{"formula": "Fe2Ta", "sg": "P63/mmc", "xc": "vdW-DF3-opt2", "heat of formation [eV/atom]": -0.25, "observed": "formation enthalpy = -13.8 kcal/mol (298 K)"}
{"formula": "Cs3Cu2I5", "sg": "Pnma", "xc": "r2SCAN, corrected for spin-orbit coupling", "heat of formation [eV/atom]": -1.16}
{"formula": "Mn2Nb", "sg": "P63/mmc", "xc": "rev-vdW-DF2", "heat of formation [eV/atom]": -0.19, "observed": "formation enthalpy = -45.2 kJ/mol (at 298 K, by drop calorimetry)"}
{"formula": "GaNb4S8", "sg": "F-43m", "xc": "r2SCAN+rVV10", "energy of cohesion [eV/atom]": 5.42}